DFT results

Q: What does r2SCAN give for rhombohedral lithium cobalt niobium oxide (Li2Co3NbO8) (R-3m, #166)?
A: The calculated bandgap energy is 1.61 eV.

Q: What does LDA give for tetragonal niobium phosphide (I41md, #109) (-1% uniaxial strain along [001])?
A: The strain energy is 1.208 meV atom⁻¹ and the σ_uniaxial (tensile > 0) is -2.335 GPa.

Q: What does RPBE give for Ge4WSnO8 (P2/m)?
A: The near-Fermi-level density of states (DOS, window half-width ≈ 0.4 eV) is 0.192 states/eV per atom.

Q: What does LDA give for orthorhombic ordered W0.75Mo0.25O3 (Pmm2, #25) (remark: doubtful: it includes the strain energy of another functional's geometry)?
A: The enthalpy of formation is -2.53 eV atom⁻¹.

Task: estimate the PBEsol result for Ge3P4 (P31c).
Answer: mean atomic volume 21.3 Å^3/atom

Task: estimate the PBE result for Ba5P4 (Pnma) (+1.6% uniaxial strain along [001]) (remark: doubtful).
Answer: electron band mass 1.47 m_0

Q: What does PBE give for hexagonal lanthanum manganese nickel boride (La3Mn4Ni9B2) (P6/mmm, #191)?
A: The enthalpy of formation is -0.28 eV atom⁻¹.

Task: estimate the PET-OMat-S (machine-learned potential) result for cubic copper(II) chromite (Fd-3m, #227) (+0.75% biaxial strain in the (111) plane).
Answer: strain energy 1.131 meV atom⁻¹ and average in-plane normal stress (+ tensile, − compressive) 2.149 GPa

Q: What does PBE give for hexagonal La-Ag-Zn compound LaAgZn (P-6m2, #187)?
A: The near-Fermi-level density of states (DOS, window half-width ≈ 0.2 eV) is 0.766 states/eV per atom and the Fermi velocity averaged over the Fermi surface is 3.933 10⁵ m/s.

Task: estimate the PBE0@PBE result for Al2PAs (R3m) (at 1.5 GPa).
Answer: calculated lowest direct bandgap 3.628 eV

Q: What does MACE-MPA-0 (machine-learned potential) give for rhombohedral ordered EuIn0.5Al1.5 (R-3m, #166)?
A: The modulus of rigidity (Hill average) is 43.62 GPa, the isotropic Young's modulus in the Voigt–Reuss–Hill (VRH) scheme is 99.33 GPa, the C11 is 102.5 GPa, the C12 is 17.29 GPa, the C13 is 18.53 GPa and the C33 is 98.71 GPa.

Task: estimate the PET-OMat-S (machine-learned potential) result for tetragonal V-Au compound VAu4 (I4/m, #87) (remark: not the ground state).
Answer: mean atomic volume 17.1 Å^3/atom

Q: What does LDA give for Ag2GeS3 (Cc) (remark: doubtful: the gap is so narrow that the bands may be inverted)?
A: The hole effective mass (harmonic mean over directions) is 0.199 m_0.

Q: What does WC give for monoclinic aluminum tantalum niobium oxide (Al2TaNbO8) (Cm, #8) (+1.5% biaxial strain in the (001) plane) (remark: doubtful)?
A: The hole effective mass (harmonic mean over directions) is 3.089 m_0.

Task: estimate the PBEsol result for In3PAs2 (P3m1).
Answer: bulk elastic modulus 59 GPa

Q: What does r2SCAN give for orthorhombic zinc bismuth sulfide (ZnBiS) (Pnma, #62)?
A: The enthalpy of formation is -0.33 eV atom⁻¹.

Task: estimate the LDA result for K2NiAs2 (Cmcm) (-1.2% biaxial strain in the (100) plane).
Answer: strain energy 1.342 meV atom⁻¹ and average in-plane normal stress (+ tensile, − compressive) -0.617 GPa

In the lab, ZnAl2Se4 (phase not stated) shows a band gap of 3.68 eV (single crystal, 10 K, direct, A exciton series limit, E||c, excitonic reflection spectra).
Q: What does r2SCAN give for orthorhombic zinc aluminum selenide (Fmm2, #42)?
A: The calculated bandgap energy is 2.53 eV.

Q: What does rev-vdW-DF2 give for CdSnO2 (P4/nmm) (at 1 GPa)?
A: The mean atomic volume is 16.0 Å^3/atom.

Q: What does PET-MAD-S 1.6 (machine-learned potential) give for cubic cesium cadmium mercury fluoride (Cs2CdHgF6) (Fm-3m, #225)?
A: The mean atomic volume is 18.6 Å^3/atom.

Q: What does PBE give for tetragonal W-Cu-Al compound W2CuAl5 (P4/mmm, #123) (-0.8% biaxial strain in the (110) plane)?
A: The mean atomic volume is 14.6 Å^3/atom.

Q: What does PBE give for orthorhombic CdZnSeS (Pmm2, #25) (remark: doubtful)?
A: The εs is 10.8.

Q: What does PBE give for rhombohedral barium aluminum zirconium oxide (BaAl2ZrO6) (R32, #155) (at 6 GPa)?
A: The calculated lowest direct bandgap is 3.124 eV.

Measurements on Ag2BaSnS4 (orthorhombic, I222) find a band gap of 1.77 eV (single crystal).
Task: estimate the SCAN result for monoclinic silver barium tin sulfide (Ag2BaSnS4) (C2/m, #12).
Answer: calculated bandgap energy 0.00 eV

Task: estimate the SCAN result for hexagonal sodium lithium selenide (Na5LiSe6) (P-62m, #189) (at 4.5 GPa) (remark: doubtful: the k-mesh, or the interpolation on it, may be too coarse).
Answer: near-Fermi-level density of states (DOS, window half-width ≈ 0.4 eV) 0.235 states/eV per atom

Task: estimate the PBE+D3(BJ) result for Sn3S5Se (P3m1).
Answer: electron band mass 0.37 m_0

In experiments on ZrO2 (P21/c), the band gap is 5.5 eV.
Task: estimate the AM05 result for monoclinic zirconium oxide (P21/c, #14).
Answer: calculated bandgap energy 3.72 eV

Task: estimate the PET-MAD-S 1.6 (machine-learned potential) result for monoclinic Pt3PdGeSi3 (Pm, #6) (+0.5% biaxial strain in the (010) plane).
Answer: strain energy 0.372 meV atom⁻¹ and average in-plane normal stress (+ tensile, − compressive) 0.813 GPa

Task: estimate the r2SCAN result for PtNi2 (I4/mmm).
Answer: near-Fermi-level density of states (DOS, window half-width ≈ 0.2 eV) 1.196 states/eV per atom, Fermi velocity averaged over the Fermi surface 3.381 10⁵ m/s, spin polarization P close to the Fermi level -70.39 % and largest on-site spin moment 0.900 Bohr magnetons

Task: estimate the revPBE+D3(BJ) result for tetragonal ordered CdSe0.8Te0.2 (I-4m2, #119).
Answer: C13 43.83 GPa, C33 55.44 GPa, C44 16.85 GPa, Poisson's ratio νH in the Hill approximation 0.387, polycrystalline longitudinal sound velocity 3.371 km s⁻¹ and speed of sound (shear waves, polycrystal) 1.448 km s⁻¹

Q: What does PBE give for orthorhombic barium zirconium telluride (BaZrTe6) (Amm2, #38)?
A: The calculated bandgap energy is 0.00 eV.

Task: estimate the PBE result for fcc iridium (at 8 GPa).
Answer: near-Fermi-level density of states (DOS, window half-width ≈ 0.2 eV) 0.906 states/eV per atom and Fermi velocity averaged over the Fermi surface 7.978 10⁵ m/s